First-principles data

At the r²SCANh level, trigonal Li2SrMgP2 (P-3m1) shows a theoretical E_g^dir of 2.68 eV and a calculated density of 2.82 g/cm³.
According to r2SCAN, MnInCrS4 (Imma) has a volume of 20.2 Å³ per atom.
According to r²SCAN+U, orthorhombic Ca2CrVO6 (Ima2) has a magnetization M of 0.00 μB/atom.
At the r2SCAN level, tetragonal CsCaRh4As4 (P4/mmm) shows a calculated density of 6.89 g/cm³, an E_coh of 4.38 eV atom⁻¹ and an electronic density of states at the Fermi level N(E_F) of 0.553 per eV per atom.
According to r2SCAN, monoclinic Co2WSi (Cm) has a volume of 11.7 Å³ per atom.
At the r2SCAN level, ScFeInAl4 (P4/mmm) shows a shear modulus G of 67 GPa and a Young's modulus of 161 GPa.
According to r2SCAN, cubic Mn2TiGa (Fm-3m) has a calculated density of 6.63 g/cm³, an E_coh of 3.77 eV atom⁻¹ and an electronic density of states at the Fermi level N(E_F) of 0.69 per eV per atom.
According to r²SCAN+rVV10, tetragonal RbLiMn2P2 (P4mm) has a formation enthalpy of -0.67 eV atom⁻¹.
At the HSE06 level, rhombohedral NaScSe2 (R-3m) shows a theoretical band gap of 2.20 eV.
According to r2SCAN, tetragonal HfCoCuAl4 (P4/mmm) (NM calculation) has a bulk modulus B of 130 GPa.
At the HSE06 level, cubic PtIn6Ga2O8 (Fm-3m) shows a theoretical band gap of 1.62 eV.
At the HSE06 with spin-orbit coupling level, monoclinic IrSbP (P21/c) shows a theoretical band gap of 1.39 eV.
According to PBE, tetragonal Np2SnO2 (I4/mmm) has a volume of 19.4 Å³ per atom.
According to PBE, elpasolite Cs2NaBiF6 (Fm-3m) has a volume of 20.5 Å³ per atom. Measurements on it find a volume of 19.40 Å³/atom (diffraction).
At the r2SCAN level, monoclinic diarsenic trisulfide shows a calculated density of 3.18 g/cm³, an energy above the convex hull of competing phases of -19 meV/atom and an E_coh of 3.09 eV atom⁻¹. Measurements on it find a density of 3.48 g/cm³ (orpiment, specific gravity). Measurements on As2S3 (phase not stated) find a cohesive energy of 3.32 eV per atom (heats of formation).
At the r²SCAN+rVV10 level, rhombohedral caesium antimony chloride (Cs3Sb2Cl9) (R3m) shows a formation enthalpy of -1.71 eV atom⁻¹.
At the HSE06 level, tetragonal CuGaBr4 (P-42c) shows a theoretical E_g^dir of 3.34 eV.
At the r²SCAN+rVV10 level, rhombohedral calcium hexafluoroplatinate(IV) (CaPtF6) (R-3) shows a formation enthalpy of -2.60 eV atom⁻¹.
According to r2SCAN, Li7Ni (Fm-3m) has a volume of 16.3 Å³ per atom.
According to r2SCAN, Mg2InGaO5 (P63mc) has a formation enthalpy of -2.38 eV atom⁻¹.
According to r2SCAN, rhombohedral Ti5InC4 (R3m) has a formation enthalpy of -0.91 eV atom⁻¹.
According to HSE06, tetragonal KZn4P3 (P4/mmm) has a theoretical band gap of 1.07 eV.
At the r²SCAN+U level, orthorhombic GaCrWO6 (Pbcn) shows a formation enthalpy of -2.22 eV atom⁻¹.
According to r²SCAN+U+rVV10, orthorhombic vanadium dichloride (VCl2) (Pnn2) has a volume of 21.2 Å³ per atom.
At the r²SCAN+rVV10 level, monoclinic CsNaP2S6 (C2) shows a calculated density of 2.58 g/cm³, an energy above the convex hull of competing phases of 3 meV/atom and an E_coh of 3.51 eV atom⁻¹.
At the r2SCAN level, Sr8Mn2As2O7 (R-3m) shows a maximum on-site magnetic moment of 3.68 μ_B, a magnetisation μ_0M of 0.00 T and an energy by which FM order is favored over the best competing order of -285 meV per magnetic atom.
According to PBE, rhombohedral CsGdSe2 (R-3m) has a theoretical band gap of 1.51 eV.
According to r2SCAN, CsCl-type scandium monoarsenide has a calculated density of 5.15 g/cm³, an E_coh of 4.44 eV atom⁻¹ and an electronic density of states at the Fermi level N(E_F) of 0.474 per eV per atom. Experimentally, ScAs (Fm-3m) has a cohesive energy of 227 kcal/mol, or 4.92 eV per atom (six-coordinate structure).
According to HSE06, tetragonal MgV2H6 (I4/mmm) has a theoretical band gap of 0.00 eV.
According to r2SCAN, orthorhombic ZrMnAl (Cmcm) has a volume of 17.2 Å³ per atom.
At the r2SCAN level, rhombohedral Mn5Sb2O12 (R-3) shows a formation enthalpy of -1.86 eV atom⁻¹.
At the r2SCAN level, Cs2KCd3P3 (P4/nmm) shows a formation enthalpy of -0.47 eV atom⁻¹.